{"compound": "Au3 In2 Pd2 Si3", "space_group": "No. 10", "method": "PET-OMat-S (machine-learned potential)", "volume [Å³/atom]": 18.4}
{"compound": "B1 Ga2 N4 Sc1", "space_group": "No. 6", "method": "DFT (PBEsol)", "density ρ [g cm⁻³]": 4.919, "mean nearest-neighbor separation [Å]": 1.771, "unit cell dimension a [Å]": 5.028, "cell length b [Å]": 3.132, "cell length c [Å]": 5.385, "β (conventional cell) [deg]": 90.36}
{"compound": "Al11 Ru1 Ta4", "space_group": "No. 21", "method": "MACE-MPA-0 (machine-learned potential)", "B_0 [GPa]": 173}
{"compound": "Pt2Mo-type VNi2", "system": "uniaxial strain ε = +4.5% along [100]", "method": "DFT (PBEsol)", "volume [Å³/atom]": 11.1, "measured": "unstrained VNi2 (Immm): volume = 11.57 Å³/atom (diffraction)"}
{"compound": "cubic SrTiO3", "system": "+2% equibiaxial strain in (001), other strain components zero", "method": "DFT (PBE)", "calculated band gap [eV]": 1.70, "measured": "unstrained SrTiO3 (cubic perovskite, Pm-3m): band gap = 3.2 eV"}
{"compound": "O8 Si1 Sn1 Zn4", "space_group": "No. 82", "method": "rigid-ion Morse (force field)", "single-crystal elastic constant C44 [GPa]": 48.90, "isotropic Poisson ratio (VRH)": 0.375, "aggregate compressional wave velocity V_P [km s⁻¹]": 5.668, "S-wave velocity of the polycrystalline material [km s⁻¹]": 2.537, "elastic Debye temperature θ_D [K]": 368.3}
{"compound": "wurtzite CdS", "space_group": "P63mc", "system": "+3% biaxial strain in the (0001) plane, other dimensions held", "method": "CHGNet 0.3.0+D3(BJ) (machine-learned potential)", "strain energy per atom [meV per atom]": 17.50, "average in-plane stress (tensile positive) [GPa]": 3.400}
{"compound": "SrSc2HfO6", "space_group": "Imm2", "system": "at 16 GPa", "method": "LAK", "calculated direct band gap [eV]": 4.805}
{"compound": "MnFe2Pd3Ni6", "space_group": "Pmm2", "system": "+0.8% biaxial strain in the (001) plane", "method": "optB88-vdW", "net magnetization [Bohr magnetons per atom]": 1.18}
{"compound": "Al1 As2 Ga1 In4 Sb4", "space_group": "No. 8", "system": "(010) in-plane biaxial strain of +0.5%", "method": "DFT (PBEsol)", "largest Al–ligand distance in the first coordination shell [Å]": 2.666, "out-of-plane strain normal to (010) [%]": -0.330}
{"compound": "Sr2MnCoO6", "space_group": "P4/mmm", "system": "-1% uniaxial strain along [110]", "method": "DFT (PBEsol)", "net magnetization [Bohr magnetons per atom]": 0.53}
{"compound": "galena (PbS)", "space_group": "No. 225", "system": "(001) in-plane biaxial strain of +0.5%", "method": "HSE06@PBE", "calculated band gap [eV]": 0.89, "measured": "unstrained PbS (Fm-3m): band gap = 0.4 eV (298 K)"}
{"compound": "Ca2 O6 Sn1 Ti1", "space_group": "No. 123", "method": "SevenNet-0 (machine-learned potential)", "volume [Å³/atom]": 12.6}
{"compound": "Li5Sb", "space_group": "R32", "method": "DFT (PBE)", "calculated band gap [eV]": 0.00}
{"compound": "Hf1 O4 Zr1", "space_group": "No. 65", "system": "+1.5% equibiaxial strain in (001), other strain components zero", "method": "DFT (PBE)", "remark": "doubtful", "electron effective mass m* [m_e]": 0.85}
{"compound": "Se1 Sn1", "system": "freestanding sheet, in-plane strain: +3%, biaxial", "method": "hybrid DFT (HSE06)", "electron affinity [eV]": 3.37}